* 2H-tungsten diselenide, biaxially strained by -4.5% in the (0001) plane: GFN1-xTB (tight binding) atomic volume 17 Å3/atom [experimental value: unstrained WSe2 (P63/mmc): volume 20.15 Å³/atom (diffraction)]
* CdBe4S4Te (R3m): PBE heat of formation -0.8 eV atom⁻¹
* zinc blende cadmium telluride, under +3% shear between [110] and [001]: PBEsol ΔE vs. the undeformed cell 1.887 meV per atom, shear stress 0.595 GPa
* ZrSiC2 (R3m): PET-MAD-S 1.6 (machine-learned potential) atomic volume 13 Å3/atom
* β-bismuth arsenate, biaxially strained by +2% in the (001) plane: PET-MAD-S 1.6+D3(BJ) (machine-learned potential) atomic volume 13 Å3/atom [experimental value: unstrained BiAsO4 (I41/a): volume 12.58 Å³/atom (diffraction)]
* SnGeBi4Te8, sheet: PBEsol ionization energy 5.1 eV
* Pt2Ni3 (I4/mmm): SevenNet-0 (machine-learned potential) heat of formation 0.1 eV atom⁻¹
* NiFe (R-3m): LDA heat of formation 0.0 eV atom⁻¹
* TaNbP2 (Pc), biaxially strained by +1.5% in the (001) plane: PBE calculated band gap E_g 0.0 eV
* CuAu-ordered Ga2AsP: PBE length of lattice vector a 3.977 angstrom, unit-cell parameter c 5.624 angstrom, density 4.580 g/cc, mean NN distance 2.421 angstrom
* Ti2Se3Te (P3m1): PBE+rVV10L atomic volume 24 Å3/atom
* Cu3TeS3Cl (R3m), biaxially strained by +1% in the (11-20) plane: HSEsol calculated minimum direct energy gap 1.890 eV
* KHgAs3O6 (R3): PBEsol compression modulus 29 GPa
* Zn4Te2SSe (Amm2), external pressure of 2 GPa: TASK hole eff. mass (directional harmonic avg.) 0.307 m_e
* InGaN2 (R-3m): PBE calculated minimum direct energy gap 0.512 eV [experimental value: In0.5Ga0.5N (alloy, wurtzite, P63mc): band gap 1.75 eV (film, 295 K, optical absorption)]
* K3CaNi2F9 (P4/mmm): PBE+U heat of formation -3.0 eV atom⁻¹
* AlB2-type magnesium diboride: PBE (remark: without LO-TO splitting) highest Γ-point phonon frequency 689 cm^-1
* MoFe2Al (Fm-3m): PBEsol magnetization M 0.2 μB per atom
* CoNi5O6 (P-3m1), +2.4% biaxial strain in the (0001) plane, other dimensions held: rigid-ion Morse (force field) ΔE vs. the undeformed cell 13.97 meV per atom, average of the two in-plane principal stresses (tension taken as positive) 9.502 GPa
* half-Heusler TaFeSb (F-43m): PBE hole eff. mass (directional harmonic avg.) 0.954 m_e, modulus of rigidity (Hill average) 89.04 GPa, Young's modulus E in the Hill approximation 228.4 GPa, stiffness matrix element C11 326.2 GPa, stiffness matrix element C12 99.61 GPa
* Ge2SSe, sheet, ε_biax = -2.4% in plane: PBE ionization energy 4.3 eV
* Li4AgCl5 (R-3m): PET-OMAD-S (machine-learned potential) modulus of rigidity (Hill average) 17.56 GPa, Young's modulus E in the Hill approximation 45.32 GPa, stiffness matrix element C11 58.38 GPa, stiffness matrix element C12 21.51 GPa, stiffness matrix element C13 24.26 GPa, stiffness matrix element C33 68.78 GPa
* gallium(III) selenide (Ga2Se3) (R-3c): PBEsol+D3(BJ) (remark: doubtful: it includes the strain energy of another functional's geometry) heat of formation -0.4 eV atom⁻¹ [experimental value: Ga2Se3 (phase not stated): formation enthalpy -406 kJ/mol, or -0.841 eV/atom (298 K, emf cell)]
* SiGe5N8 (Pm), uniaxially strained by -0.75% along [001]: mBJ electron effective mass m* 0.34 m_e
* Co6RuPtC2 (P4/mmm): MACE-MPA-0 (machine-learned potential) modulus of rigidity (Hill average) 107.2 GPa, Young's modulus E in the Hill approximation 279.2 GPa, stiffness matrix element C11 436.7 GPa, stiffness matrix element C12 136.3 GPa, stiffness matrix element C13 136.3 GPa, stiffness matrix element C33 430.8 GPa
* Al2PAs (Cm): PBE+D3(BJ) atomic volume 21 Å3/atom
* CuCa2GaSe4 (I-42m): r2SCAN heat of formation -1.2 eV atom⁻¹
* Nb3Ga2 (P4/mbm), on the lattice of Zr3Ga2: PBEsol calculated band gap E_g 0.0 eV
* WC-type niobium nitride, +2.25% biaxial strain parallel to (0001), zero out-of-plane strain: LDA min. optical phonon freq. at Γ (imag. as negative) 506.0 cm^-1
* BeSO4 (I-4), -1% uniaxial strain along [110]: PBE+D3(BJ) ΔE vs. the undeformed cell 0.303 meV per atom, σ_uniaxial (tensile > 0) -0.556 GPa
* Co2Cu3 (R-3m), -3% biaxial strain in the (0001) plane: PBEsol (remark: doubtful) ΔE vs. the undeformed cell 28.93 meV per atom
* hexabromodisilane (SiBr3) (C2/m), under +2.25% shear between [100] and [010]: CHGNet 0.3.0+D3(BJ) (machine-learned potential) (remark: without LO-TO splitting) highest Γ-point phonon frequency 426 cm^-1